DFT results

Within DFT-r2SCAN, ThP2S6 (space group P42/m) is found to have a calculated band gap of 2.92 eV. SrB4N4Te (space group P2_1/m) was studied in r²SCAN+rVV10, where its formation energy equals -1.48 eV per atom. Within DFT-r2SCAN, Sr2Ir3Ga (space group R-3m) is found to have a calculated band gap of 0.00 eV. Within r²SCAN+rVV10, Ba2Ge (space group Pnma) is found to have a volume of 38.1 Å³ per atom. When it is measured, the volume is 38.42 Å³/atom (diffraction). Within VASP (PBEsol), Ga-doped Si (10^20.63 cm⁻³) grown at 900 °C is found to have a log10 of the holes per cm³ of 20.63, a log10 of the solubility per cm³ of 19.88 and a supersaturation of 0.323 eV. SnS containing 10^19.2 Tl atoms/cm³, grown at 650 °C and anion richness 1 (0 = anion-poor, 1 = anion-rich) was studied in VASP (PBEsol with hybrid band edges), where its log10 of the holes per cm³ equals 19.79 and its log10 of the compensating charge per cm³ equals 14.36. ε-Bi2O3 (space group Pccn) was studied in DFT-r2SCAN, where its volume equals 18.2 Å³ per atom. Experimentally, it has a volume of 17.62 Å³/atom (293 K, diffraction). AgMg2InTe4 (space group Pmn2_1) was studied in DFT-r2SCAN, where its formation energy equals -0.71 eV per atom. a 0.8 µm In2AsP film with a doping density of 1 × 10^15 cm^-3 was studied in VASP (PBE), where its breakdown voltage equals 12.8 V, its log10 of the tunnelling current at breakdown equals 6.64 A/cm², its electrons' ionisation threshold equals 2.48 eV, its electrons' drift velocity at breakdown equals 0.664 10⁷ cm/s and its field at which holes ionise 10⁴ times per cm equals 0.201 MV/cm. Within VASP (PBEsol, Makov-Payne), polar HfO2 with an O3c vacancy next to Si (Δμ(O) = −4.5 eV) (remark: Fermi level 2 eV below the conduction edge) is found to have a formation energy of 1.93 eV. Within HSE06, with the vacuum from r²SCAN+rVV10, the (11-20) surface of ThZnPN (space group R-3m) is found to have an ionisation energy by HSE06 of 4.13 eV and an electron affinity by HSE06 of 2.29 eV. Within r²SCAN+rVV10, the (10-10) face of Ba3ScTe2Se3 (space group P6_3/mcm) is found to have a surface energy of 0.51 J/m².